With PET-OMat-S (machine-learned potential), we obtain for the (111) surface of Fe3Ge (iron germanide) in No. 221 (t_film = 4.2 Å) a surface energy σ of 1.58 J/m^2. As measured, SnS1.25Se0.75 (alloy, P-3m1) has an optical gap of 1.71 eV (300 K, piezoreflectance). With MS2, we obtain for Sn4S5Se3 in No. 156 a theoretical widest DOS gap near the Fermi level E_F of 0.607 eV and a theoretical ε(lowest unoccupied) − ε(highest occupied) of 0.607 eV. Calculations on a neutral Be vacancy defect (site 2 of 2) in Be3ZnO4 (beryllium zinc oxide) in No. 38 (32 atoms/cell) with GGA-PBE yield a total spin magnetic moment of the cell of 1.953 μB and a largest on-site spin moment of 0.284 μB. Calculations on a neutral Ta vacancy defect (site 2 of 2) in HfTa4C5 (hafnium tantalum carbide) in No. 71 (pure-element reservoirs, 30-atom supercell) with GGA-PBE yield a formation enthalpy of 4.66 eV. In experiments on Cu (Fm-3m), the mean surface energy is 1.72 J/m² (solid at melting point). With PBE+D3, we obtain for the fcc Cu(111) surface (t_film = 10.3 Å) (remark: doubtful: it includes the strain energy of another functional's geometry) a surface energy σ of 2.18 J/m^2. Calculations on a neutral Cd vacancy defect in Na2CdPb intermetallic in No. 216 (pure-element reservoirs, 32-atom supercell) with r²SCAN yield a formation enthalpy of 0.62 eV. Calculations on Mg substituting for Sn (site 2 of 4) in Sn5GeSi10 in P2 (1 in 10) with AM05 (remark: doubtful: it includes the strain energy of another functional's geometry) yield a substitution energy E_sub of 1.12 eV. Calculations on the (10-10) surface of MnNiTe2 (manganese nickel telluride) in No. 164 (t_film = 6.9 Å) with MS2 (remark: doubtful) yield a workfunction of 4.71 eV. With LDA, we obtain for the chalcopyrite MgSiN2(110) surface (t_film = 8.2 Å) (remark: doubtful: it includes the strain energy of another functional's geometry) a surface energy σ of 2.45 J/m^2. With MEAM (force field), we obtain for the B2 CoFe(110) surface in No. 221 (t_film = 11.9 Å) a surface energy σ of 2.47 J/m^2. With GGA-PBE, we obtain for Zn substituting for Ag in Ag2ClBr in R-3m (under -1.5% of biaxial strain in the (0001) plane ({111} on the underlying cubic axes), 25% Zn) a cell parameter a of 3.993 Å, a unit-cell parameter c of 20.10 Å, a mean distance between the dopant and its 6 nearest neighbours of 2.819 Å and a relative variation of the volume per atom of -0.477 %. When TiSi2 (Fddd) is measured, the volume is 14.14 Å³/atom (diffraction). With GGA-PBE, we obtain for C54 TiSi2 a cell volume per atom of 14.2 Å³ per atom. With GGA-PBEsol, we obtain for the (001) surface of Zr2TiN3 (zirconium titanium nitride) in No. 139 (t_film = 20.3 Å) (remark: doubtful: it includes the strain energy of another functional's geometry) a surface energy σ of 1.36 J/m^2. With LDA, we obtain for Pb substituting for Sc in ScCuSTe in Pmm2 (1 in 8) (remark: doubtful: it includes the strain energy of another functional's geometry) a substitution energy E_sub of 4.47 eV. Calculations on the (110) surface of Ta2MoCo intermetallic in No. 225 (t_film = 6.7 Å) with GGA-PBE yield a total magnetic moment per atom of 0.07 Bohr magnetons per atom. Calculations on In6As3SbP2 in No. 157 with GGA-PBEsol yield a crystal density of 5.395 g cm⁻³, an average nearest-neighbor distance of 2.602 Å, a cell parameter a of 7.436 Å, a unit-cell parameter c of 7.054 Å, an average nearest-neighbor distance around Sb (CN = 4) of 2.805 Å and an average nearest-neighbor distance around P (CN = 4) of 2.554 Å. With r2SCAN+D3(BJ), we obtain for a sheet of ZrSn2S6 in C2/m (2 layers) an ionization potential of 6.94 eV. Calculations on a nanosheet of SnGeSe2 in No. 26 (1L) with PBE0@PBE yield a theoretical E_g of 2.18 eV. With r²SCAN, we obtain for a nanosheet of WS3 (tungsten sulfide) in No. 130 (2-layer) an ionization potential of 5.97 eV. In the lab, ZnS (phase not stated) shows an electron affinity of 3.9 eV (300 K). With HSE06@PBE, we obtain for the (10-10) surface of wurtzite ZnS in P63mc (13.1 Å film) a CBM depth below vacuum of 3.29 eV. With GGA-PBE, we obtain for the rocksalt ScN(001) surface in No. 225 (t_film = 8.9 Å) a CBM depth below vacuum of 3.48 eV. With GGA-PBEsol, we obtain for Ni4La2Si3Ge in No. 38 a DOS within ~0.4 eV of E_F of 0.723 states/eV per atom and an alloy formation enthalpy from the I4/mmm parent compounds LaNi2Ge2 and LaNi2Si2 of -2.027 meV per atom. Calculations on Y2Ni2SiTe in R3m with LDA yield a ΔH_f of -0.86 eV per atom. With r²SCAN, we obtain for the (010) surface of TiRuO4 (titanium ruthenium oxide) in No. 65 (t_film = 13.2 Å) a total magnetic moment per atom of 0.33 Bohr magnetons per atom. With HSE06, we obtain for the (010) surface of HfZrO4 (hafnium zirconium oxide) in No. 11 (t_film = 5.4 Å) an ionization potential of 6.79 eV. With GGA-PBEsol, we obtain for Au2AgSn3 in P-6m2 a DOS within ~0.4 eV of E_F of 0.340 states/eV per atom. With GGA-PBE, we obtain for Al5GaPSb4As in No. 6 a crystal density of 4.046 g cm⁻³, an average nearest-neighbor distance of 2.546 Å, a cell parameter a of 7.377 Å, a cell length b of 4.257 Å, a unit-cell parameter c of 10.42 Å and a conventional unit cell angle β of 90.00 degrees. Calculations on the (001) surface of bromargyrite (AgBr) (t_film = 14.6 Å) with GGA-PBE yield a surface energy σ of 0.11 J/m^2. Experiment gives BiKS2 (R-3m) a volume of 27.18 Å³/atom (293 K, diffraction). Calculations on α-NaFeO2-type BiKS2 with SevenNet-l3i5+D3(BJ) (machine-learned potential) yield a cell volume per atom of 26.6 Å³ per atom. With HSE06@PBE, we obtain for N substituting for O (site 3 of 5) in Li2H2SeO5 in P21 (5% N) a theoretical ε(lowest unoccupied) − ε(highest occupied) of 2.992 eV, a total spin magnetic moment of the cell of 1 μB and a largest on-site spin moment of 0.293 μB. With EAM (force field), we obtain for AgCuAl in P3m1 a cell volume per atom of 15.4 Å³ per atom. Calculations on Cl substituting for Te in a sheet of TiSTe (substituted fraction x = 1/12) with r2SCAN+SOC (remark: doubtful: it includes the strain energy of another functional's geometry) yield a substitution energy E_sub of -1.26 eV.